When TiCo (Pm-3m, No. 221) is calculated with GGA-PBE (remark: not the ground state; doubtful), the magnetic moment per atom is 0.39 μB/atom. When SrPbTi<sub>2</sub>O<sub>6</sub> (I4mm, No. 107) (-1.5% uniaxial strain along [100]) is calculated with PET-MAD-S 1.6+D3(BJ) (machine-learned potential), the strain energy per atom is 2.115 meV atom⁻¹ and the tension-positive uniaxial stress is -3.767 GPa. We ran r2SCAN meta-GGA on Li<sub>2</sub>AuIn (F-43m, No. 216) (at 5 GPa) and found that its density of states within about 0.2 eV of the Fermi energy is 0.275 states/eV per atom and its ⟨v<sub>F</sub>⟩ is 11.53 10⁵ m/s. We ran PBE0@PBE on 2H-tungsten diselenide (-2.4% biaxial strain in the (0001) plane) and found that its computed bandgap is 1.97 eV. Measurements on unstrained WSe2 (2H, P63/mmc) find a band gap of 1.2 eV. When CoCu (P-6m2, No. 187) is calculated with WC, the magnetic moment per atom is 0.77 μB/atom. We ran GGA-PBE on Zr<sub>6</sub>TiTe<sub>2</sub> (P-62m, No. 189) and found that its ΔE<sub>f</sub> is -0.42 eV atom⁻¹. When Al4C2TeSe (R3m) is calculated with PET-OMAD-S (machine-learned potential) (remark: without LO-TO splitting), the maximum zone-center phonon frequency (no LO-TO splitting) is 745 cm⁻¹. We ran GGA-PBEsol on inverse perovskite Ca<sub>3</sub>SnO (+0.75% biaxial strain in the (001) plane) (remark: without LO-TO splitting) and found that its maximum zone-center phonon frequency (no LO-TO splitting) is 311 cm⁻¹. When Ti<sub>6</sub>IrPd (P-6m2, No. 187) is calculated with GGA-PBE, the ΔE<sub>f</sub> is -0.31 eV atom⁻¹. When Al<sub>7</sub>As<sub>4</sub>Sb<sub>3</sub> (R3m, No. 160) (+1% biaxial strain in the (0001) plane) is calculated with DFT-LDA, the conduction-band effective mass is 0.11 m_e. When Ti₄MoCN₄ (Imm2) is calculated with SevenNet-0 (machine-learned potential), the cell volume per atom is 9.8 Å^3/atom. We ran HSE06 hybrid DFT on wurtzite zinc oxide (P6<sub>3</sub>mc, No. 186) and found that its computed bandgap is 2.50 eV. In experiments on it, the band gap is 3.37 eV (wurtzite, bulk). We ran MACE-MPA-0 (machine-learned potential) on B27 iron monoboride (+1.2% biaxial strain in the (100) plane) and found that its cell volume per atom is 7.9 Å^3/atom. Experiment gives unstrained FeB (Pnma) a volume of 8.23 Å³/atom (300 K, diffraction). We ran GGA-PBE on Zr<sub>4</sub>GeAlC<sub>2</sub> (P-6m2, No. 187) and found that its density of states within about 0.2 eV of the Fermi energy is 0.371 states/eV per atom. We ran MACE-MPA-0 (machine-learned potential) on Ba<sub>2</sub>AsNbO<sub>6</sub> (P4/mmm, No. 123) and found that its isotropic shear modulus μ (Hill approximation) is 62.79 GPa, its VRH Young's modulus is 159.4 GPa, its elastic stiffness c11 is 229.1 GPa, its elastic stiffness c12 is 72.10 GPa, its elastic stiffness c13 is 75.61 GPa and its elastic stiffness c33 is 150.5 GPa. When wurtzite CdS (P63mc) is calculated with GGA-PBE, the length of lattice vector a is 4.197 Å, the c lattice constant is 6.830 Å, the calculated density is 4.606 g cm⁻³, the nearest-neighbor distance averaged over all atoms is 2.565 Å, the shortest bond length from Cd to its first coordination sphere is 2.565 Å and the d<sub>max</sub> from Cd to its first coordination shell is 2.572 Å. When CdS (P63mc) is measured, a = 4.14, c = 6.72 Å (wurtzite, 298 K) and the density is 4.83 g/cm³ (wurtzite). We ran GGA-PBE on LiLaTi<sub>2</sub>O<sub>6</sub> (I-42m, No. 121) (at 1.5 GPa) (remark: doubtful) and found that its directionally averaged hole effective mass (harmonic mean) is 2.334 m_e. When ordered Ge<sub>0.125</sub>Si<sub>0.875</sub> (P-43m, No. 215) (+2% uniaxial strain along [111]) is calculated with GLLB-SC, the computed bandgap is 0.67 eV. When BaAgAs (P6<sub>3</sub>/mmc, No. 194) (+3% biaxial strain in the (10-10) plane, other dimensions held) is calculated with MACE-MPA-0 (machine-learned potential), the strain energy per atom is 13.78 meV atom⁻¹ and the ⟨σ<sub>∥</sub>⟩ (tension positive) is 2.410 GPa. We ran PBE+D3 on zinc-blende copper(I) iodide and found that its isotropic shear modulus μ (Hill approximation) is 12.49 GPa, its VRH Young's modulus is 34.36 GPa, its elastic stiffness c11 is 55.05 GPa, its elastic stiffness c12 is 41.67 GPa and its elastic stiffness c44 is 18.94 GPa. When it is measured, the C11 is 45.1 GPa (sphalerite), the C12 is 30.7 GPa (sphalerite) and the C44 is 18.2 GPa (sphalerite). We ran DFT-LDA on ordered W<sub>0.5</sub>Mo<sub>0.5</sub>Se<sub>2</sub> (P-6m2, No. 187) (+1.5% biaxial strain in the (0001) plane, other dimensions held) and found that its computed E<sub>g</sub> (direct) is 1.241 eV. When unstrained W0.5Mo0.5Se2 (alloy, P63/mmc) is measured, the smallest direct gap is 1.56 eV (optical absorption at room temperature). We ran HSE06 hybrid DFT on ordered In<sub>0.5</sub>AlGa<sub>0.5</sub>O<sub>3</sub> (R3, No. 146) (+3% biaxial strain in the (0001) plane) and found that its computed bandgap is 4.06 eV. When CrMnB<sub>8</sub> (P2/m, No. 10) is calculated with MS2, the magnetic moment per atom is 0.07 μB/atom. We ran GGA-PBE on TiSiC<sub>2</sub> (P6<sub>3</sub>mc, No. 186) and found that its ΔE<sub>f</sub> is -0.12 eV atom⁻¹.